crystal; space group; case; measured; theory; calculated band gap [eV]
tetragonal MgScHf; I4mm, #107; -; -; WC; 0.00
tetragonal MgZn2O3; I-4m2, #119; +1% biaxial strain parallel to (110); MgZn2O3 (alloy, P63mc): band gap = 3.99 eV (film, optical transmission); GW (G0W0@PBEsol); 2.92
tetragonal YSb2; P4/nmm, #129; -; -; HSEsol; 0.00
trigonal WMo3S2Se6; P3m1, #156; -; -; rev-vdW-DF2; 0.75